Crystal & Space group & Case & Functional & Atomic volume [A^3/atom] & observed \\
\hline
AgSbS16F6 & C2/c & at 2 GPa & LDA & 18.0 & AgSbS16F6 (C2/c) at ambient pressure: volume = 21.92 Å³/atom (diffraction) \\